Simulation summary

Calculations on Ti2NbMoSi8 in C222 with PBEsol yield a calculated electronic band gap of 0.00 eV.
Calculations on HfSnO4 in Cmmm with PBE yield a calculated electronic band gap of 2.20 eV.
Calculations on wurtzite CdS(11-20) in P6_3mc (8.4 Å film) with PBE0@PBE yield a calculated electronic band gap of 3.43 eV. Experimentally, bulk CdS (P63mc) has a band gap of 2.4 eV (295 K).
Calculations on ordered W0.5Mo0.5O2 in Cm with r2SCAN+D3(BJ) yield a calculated electronic band gap of 0.89 eV.
With PBE, we obtain for the (10-10) surface of Ag2In3 in P-3m1 (12.4 Å film) a calculated electronic band gap of 0.00 eV.
With PBE, we obtain for the (001) surface of NaTl in Fd-3m (11.2 Å film) a calculated electronic band gap of 0.00 eV.
Calculations on diamond cubic Si with PBEsol yield a calculated electronic band gap of 0.50 eV. Measurements on it find a band gap of 1.1 eV (diamond cubic).
With HSE06@PBE, we obtain for K2O6BrCl in R3m a calculated electronic band gap of 5.92 eV.